Calculated properties

Formula & Symmetry & Case & Theory & Remark & Volume [A^3/atom] & lab value \\
\hline
delafossite ScCuO₂ & R-3m & +3% biaxial strain parallel to (0001) & r2SCAN & - & 13.4 & unstrained ScCuO2 (R-3m): volume 12.75 Å³/atom (diffraction) \\
Ta3MoN2 & P3m1 & +3% biaxial strain in the (0001) plane & rMS-RPBEl & - & 13.5 & - \\
CsLuCl₂Br₂ & R3m & P = 1 GPa & PBEsol & - & 31.2 & - \\
BaAg₂TlSe₄ & I-42m & - & HSE06 & - & 27.9 & - \\
ordered HfSi₀.₅Ge₁.₅ & C2 & - & r2SCAN & - & 17.1 & - \\
Co₃PtNi₄ & P4/mmm & - & MACE-MPA-0 (machine-learned potential) & - & 11.7 & - \\
Ga₂Al₂NP₃ & P3m1 & +1.5% [0001] uniaxial strain & PBEsol & - & 17.8 & - \\
H₆SeSBr₂ & R3m & -1% biaxial strain parallel to (0001) & MACE-MPA-0+D3(BJ) (machine-learned potential) & - & 17.0 & - \\
Zr₃AlN & Cmcm & +3% [010] uniaxial strain & PBEsol & - & 17.3 & - \\
Nb₂SnVS₈ & Pmm2 & - & rVV10 & - & 20.7 & - \\
HfFeRhTl & F-43m & - & SCAN & - & 15.9 & - \\
Ti2FePdSb2 & I-42d & at 2.5 GPa & PET-OMAD-S (machine-learned potential) & - & 17.5 & - \\
NbS2 & R-3m & - & rVV10 & - & 20.4 & - \\
Al₆N₅Sb & R3 & - & PBEsol & - & 12.6 & - \\
Sn₂Ge₃SSe₄ & R3m & +2.4% biaxial strain parallel to (10-10) & MACE-MPA-0 (machine-learned potential) & - & 25.4 & - \\
Mn₂Fe₃Pt₅ & P4/mmm & - & MACE-MPA-0 (machine-learned potential) & not the ground state & 14.4 & - \\
arsenic trisulfide (As₂S₃) & P2₁/m & - & PBEsol & - & 21.3 & As2S3 (P21/c): volume 23.38 Å³/atom (diffraction) \\
IrCo8 & I4/mmm & at 12 GPa & PET-OMat-S (machine-learned potential) & - & 10.2 & - \\
MgGeO₂ & I4mm & - & r²SCAN+D3(BJ) & - & 14.4 & - \\
TaCoPtAl & F-43m & - & SCAN & - & 14.4 & - \\
LiAcFeH6 & P3m1 & - & mBEEF & - & 9.9 & - \\
TiIr2Ge & Fm-3m & - & vdW-DF2 & - & 16.4 & - \\
CaInAlSe₄ & I-4 & - & SevenNet-l3i5+D3(BJ) (machine-learned potential) & - & 27.9 & - \\
Fe₄IrMnSi₂ & P-4m2 & - & LDA & - & 10.9 & - \\
SrLi₂Pt & Cmcm & - & PET-OMat-S (machine-learned potential) & - & 22.9 & - \\
HfZrSeO5 & Pm & -1% uniaxial strain along [010] & r²SCAN+D3(BJ) & - & 13.2 & - \\
Au₂Cu₄Sn₃ & C2/m & - & PBEsol & - & 17.5 & - \\
Sn3Cl8 & P21/c & - & rVV10 & - & 27.4 & - \\
Rb₃MnFe₂F₉ & P4/mmm & - & PBE+U & - & 15.6 & - \\
Ca2SnO4 & Pbam & -1.5% biaxial strain in the (001) plane & PET-MAD-S 1.6 (machine-learned potential) & - & 12.8 & unstrained Ca2SnO4 (Pbam): volume 13.02 Å³/atom (diffraction) \\
Be8ZrTa3 & Fmmm & - & PBEsol & - & 11.7 & - \\
C₄H₉N₇ & P2₁/m & P = 4 GPa & MACE-MPA-0+D3(BJ) (machine-learned potential) & doubtful: it relaxed to a cell whose proportions differ from the given one's by over 8% & 8.5 & C4H9N7 (P21/m) at ambient pressure: volume 9.42 Å³/atom (273 K, diffraction) \\